DFT results

crystal & symmetry & case & functional & remark & electron effective mass m* [m₀] & experiment \\
\hline
ordered Cd$_{0.5}$Mg$_{0.5}$O & P$\bar{4}$m2, tetragonal & - & PBEsol & - & 0.21 & - \\
M'-TaYO$_4$ & P2/c, monoclinic & - & PBEsol & doubtful & 1.68 & - \\
ordered Cd$_{0.5}$Zn$_{0.5}$S$_{0.5}$Se$_{0.5}$ & P3m1, trigonal & - & PBEsol & - & 0.10 & - \\
Bi2ScFeO6 & R3 & 1 + 1 superlattice & LDA & doubtful & 2.81 & - \\
GaAlAsP & Pmm2 & 1 + 1 superlattice & GLLB-SC & - & 0.33 & - \\
KTlPb2I6 & Amm2 & 1 + 1 superlattice & r2SCAN & - & 0.43 & - \\
AlAsS$_2$Se$_2$ & P$\bar{4}$, tetragonal & - & LDA & - & 0.69 & - \\
cubic TiSrO$_3$ & Pm$\bar{3}$m, cubic & - & PBEsol & - & 0.54 & electron mass = 1.5 mₑ (a cyclotron mass, at a low temperature, by quantum oscillations, on electron-doped single crystals) \\
ordered AgGa$_{0.5}$Al$_{0.5}$Se$_2$ & I$\bar{4}$, tetragonal & - & PBEsol & - & 0.09 & - \\
H2CaCdO2Cl2 & P3m1 & 3 + 3 superlattice & r2SCAN+D3(BJ) & - & 0.54 & - \\
InAl3As2P2 & Amm2 & 3 + 3 superlattice & PBEsol & doubtful & 0.33 & - \\
ordered Ga$_{0.5}$Al$_{0.5}$N & Pmc2$_1$, orthorhombic & - & PBEsol & - & 0.25 & - \\
Ga$_2$O$_3$ & Cmc2$_1$, orthorhombic & - & GLLB-SC & - & 0.39 & Ga2O3 (β, C2/m): electron mass = 0.28 m_e (isotropic average, n-type, optical Hall effect) \\
AlZnPS & R3m, rhombohedral & - & PBEsol & - & 0.20 & - \\
ScGaAs$_2$ & R3m, rhombohedral & - & PBE & - & 0.08 & - \\
ordered Al$_{0.5}$Ga$_{0.5}$As & P3m1, trigonal & (3+3) SL & PBEsol & - & 0.09 & - \\